{"compound": "SnSSe", "space_group": "Cm", "system": "two-dimensional (2D) nanosheet, 2 monolayers", "method": "PBE+D3(BJ)", "remark": "doubtful", "ionization potential [eV]": 6.15}
{"compound": "Pd2AuSn2", "space_group": "P3m1", "system": "(11-20) facet, t_film = 6.7 Å", "method": "PBEsol", "density of states within about 0.2 eV of the Fermi level [states/eV per atom]": 0.430}
{"compound": "SrCuO2", "space_group": "Cmcm", "system": "(001) facet, t_film = 6.0 Å", "method": "PBEsol", "work function [eV]": 3.49}
{"compound": "RbHgF3", "space_group": "Pm-3m", "method": "PBE", "volume [Å³ per atom]": 19.8, "measured": "volume 17.86 Å³/atom (diffraction)"}
{"compound": "Al3NPSb", "space_group": "Cm", "system": "P_i[0], 36-atom supercell", "method": "r²SCAN", "density of states within about 0.4 eV of the Fermi level [states/eV per atom]": 0.114}
{"compound": "ZrTa4C5", "space_group": "C2/m", "system": "(100) facet, t_film = 18.3 Å", "method": "PBE", "density of states within about 0.2 eV of the Fermi level [states/eV per atom]": 0.320}
{"compound": "Mo2SSeTe2", "space_group": "P3m1", "system": "V_Te[0] (site 2 of 2), 24-atom supercell", "method": "HSE06", "calculated gap between filled and empty levels [eV]": 0.000}
{"compound": "Nb2VSn", "space_group": "Ama2", "method": "PBE", "energy of formation [eV per atom]": -0.11}
{"compound": "In2GaP3", "space_group": "I-4m2", "system": "(100) surface, 4.0 Å film", "method": "RPBE", "ionization potential [eV]": 5.26}
{"compound": "BaMn2Sb2", "space_group": "I4/mmm", "system": "(101) facet, t_film = 8.4 Å", "method": "PBE", "remark": "not the ground state; doubtful: it includes the strain energy of another functional's geometry", "surface energy [J/m²]": 0.61}
{"compound": "SbBr3 (antimony tribromide)", "space_group": "C2/m", "system": "two-dimensional (2D) nanosheet, 2 monolayers", "method": "HSE06", "calculated band gap [eV]": 3.06}
{"compound": "Nb4AsP3", "space_group": "Cc", "system": "Se_P (site 2 of 3), 1-in-12 replacement", "method": "PW91", "remark": "doubtful: it includes the strain energy of another functional's geometry", "substitution energy [eV]": 0.58}
{"compound": "wurtzite SiGe", "system": "(11-20) facet, 5.9 Å film with H-terminated surfaces", "method": "PBE", "surface energy relative to the bulk and H2 molecules [J/m²]": 0.220}
{"compound": "In (indium)", "space_group": "P63/mmc", "system": "(0001) facet, t_film = 19.0 Å", "method": "PBEsol", "density of states within about 0.2 eV of the Fermi level [states/eV per atom]": 0.493}
{"compound": "WMoO6", "space_group": "Pm", "method": "r2SCAN+rVV10", "calculated band gap [eV]": 1.64}
{"compound": "wurtzite aluminum phosphide", "method": "HSE06", "calculated widest gap near the Fermi level [eV]": 2.680, "calculated gap between filled and empty levels [eV]": 2.680, "measured": "AlP (F-43m): band gap 2.45 eV (300 K, indirect absorption edge)"}
{"compound": "TiIrO4", "space_group": "Cmmm", "system": "(100) facet, t_film = 9.5 Å", "method": "PBE", "density of states within about 0.2 eV of the Fermi level [states/eV per atom]": 0.581}
{"compound": "WMo3S3Se5", "space_group": "P3m1", "system": "As_Se (site 3 of 5), x_As = 20%", "method": "SCAN", "remark": "doubtful", "net spin moment of the cell [μB]": 0.455, "largest spin moment on one atom [μB]": 0.204}
{"compound": "GaBP2", "space_group": "R3m", "method": "LDA", "calculated smallest direct gap [eV]": 1.311}
{"compound": "Li2Sn5", "space_group": "P4/mbm", "system": "(100) facet, t_film = 15.2 Å", "method": "r²SCAN", "density of states within about 0.2 eV of the Fermi level [states/eV per atom]": 0.314}
{"compound": "SnGe2N4", "space_group": "Imma", "method": "PBEsol", "volume [Å³ per atom]": 11.0}
{"compound": "ZrO2", "space_group": "P42/nmc", "system": "Y substituting for Zr, 1 in 8", "method": "PBEsol", "remark": "doubtful: the moment doesn't fit the electron count, so bands are partly filled on this k-mesh", "net spin moment of the cell [μB]": 0.893, "largest spin moment on one atom [μB]": 0.063}
{"compound": "L12 Co3Pt", "system": "(111) facet, t_film = 8.3 Å", "method": "PBEsol", "mean distance to the nearest neighbour [Å]": 2.456, "distance between the film's outermost nuclei [Å]": 6.298, "shortest distance between two atoms [Å]": 2.426}
{"compound": "Hf3ZrTi2N6", "space_group": "P-1", "system": "Ti_Hf[0] (site 1 of 2), 24-atom simulation cell, with respect to the elemental phases", "method": "r²SCAN", "remark": "doubtful", "defect formation energy [eV]": 0.03}